First-principles data

HSE06 gives CoNbGe2 in P4/nmm, No. 129 (remark: doubtful: it includes the strain energy of another functional's geometry) a formation energy of -0.22 eV per atom.
r²SCAN+rVV10 predicts that FeBi2F8 in C2/m, No. 12 has a formation energy of -2.55 eV per atom.
r2SCAN predicts that Sr2RuGa in R3m, No. 160 has a formation energy of -0.23 eV per atom.
BEEF-vdW predicts that Mg3Ru2PtSn3 in P-62m (remark: doubtful: it includes the strain energy of another functional's geometry) has a formation energy of -0.27 eV per atom.
PBEsol predicts that SrCaRuH6 in F-43m, No. 216 has a formation energy of -0.65 eV per atom.
PET-MAD-S 1.6+D3(BJ) (machine-learned potential) gives In3SeF7 in P3m1, No. 156 a formation energy of -2.38 eV per atom.
SevenNet-l3i5 (machine-learned potential) gives ScCo2 in P63/mmc, No. 194 a formation energy of -0.39 eV per atom. When ScCo2 (Fd-3m) is measured, the formation enthalpy is -97.5 kJ/mol, or -0.337 eV per atom (give or take 0.022, by direct synthesis calorimetry).
HSE06 gives Hf8FeCoZn2 in I4/mmm, No. 139 a formation energy of -0.15 eV per atom.
TM gives CuAg3Cd2Ge2Te8 in C2, No. 5 (remark: doubtful: it includes the strain energy of another functional's geometry) a formation energy of -0.05 eV per atom.
r²SCAN+rVV10 predicts that Sc2GeO5 in C2/c, No. 15 (remark: doubtful: it includes the strain energy of another functional's geometry) has a formation energy of -3.18 eV per atom.
rev-vdW-DF2 predicts that Zn2Ga4SeS7 in Pm, No. 6 has a formation energy of -0.68 eV per atom.
r2SCAN predicts that AuO in C2/c has a formation energy of -0.12 eV per atom.